DFT results

Rb4CsH5 (R-3m)
functional: optB88-vdW
volume: 25.8 Å^3/atom

orthorhombic Ni5Al3 (Cmmm, orthorhombic), +2% biaxial strain in the (100) plane
functional: EAM (force field)
remark: doubtful: it relaxed to a cell whose proportions differ from the given one's by over 8%
volume: 11.1 Å^3/atom

tetragonal Y3Sc2InN6 (P4/mmm, tetragonal)
functional: r2SCAN+SOC
volume: 13.3 Å^3/atom

orthorhombic CuGaSeTe (I212121, orthorhombic)
functional: PBE0+SOC
volume: 24.8 Å^3/atom

orthorhombic Ga2S2BrI (Pmm2, orthorhombic)
functional: rVV10
volume: 25.6 Å^3/atom

monoclinic ScSb2Se2S2Br (C2/m, monoclinic), -1% uniaxial strain along [010]
functional: HSE06+D3(BJ)
volume: 23.4 Å^3/atom

TaTi3Si4 (Pm)
functional: DFT (PBEsol)
volume: 14.6 Å^3/atom

monoclinic SrTaP2O8 (C2/m, monoclinic)
functional: HSE06 hybrid DFT
volume: 13.8 Å^3/atom

orthorhombic Ti5Ru (Cmmm, orthorhombic), +2% uniaxial strain along [100]
functional: CHGNet 0.3.0 (machine-learned potential)
remark: doubtful: it relaxed to a cell whose proportions differ from the given one's by over 8%
volume: 16.5 Å^3/atom

orthorhombic BaCdAu2Zn (F222, orthorhombic)
functional: DFT (PBEsol)
volume: 23.5 Å^3/atom

rhombohedral KInO2 (R-3m, rhombohedral)
functional: DFT (PBEsol)
volume: 14.4 Å^3/atom

cubic MgRhSb (F-43m, cubic)
functional: DFT-LDA
volume: 19.3 Å^3/atom

monoclinic BaSr3Zn4In4 (Pm, monoclinic)
functional: DFT (PBEsol)
volume: 26.3 Å^3/atom

hexagonal MgCuAs (P63/mmc, hexagonal)
functional: DFT (PBEsol)
volume: 16.8 Å^3/atom
observed: MgCuAs (P4/nmm): volume = 16.31 Å³/atom (diffraction)

Sr2HgGe (I4/mmm)
functional: r2SCANh
volume: 29.7 Å^3/atom

orthorhombic W2IrPt (Pmmm, orthorhombic)
functional: r2SCAN+SOC
volume: 15.1 Å^3/atom